Sr3UO6 (P21/c): theory against experiment

Volume: lab: 16.09 Å³/atom (diffraction) | calculated: r2SCAN+U 16.17 Å³/atom; DFT (r2SCAN) 16.16 Å³/atom; r2SCANh 16.05 Å³/atom; r2SCAN+rVV10 15.97 Å³/atom; DFT-PBE 16.5 Å³/atom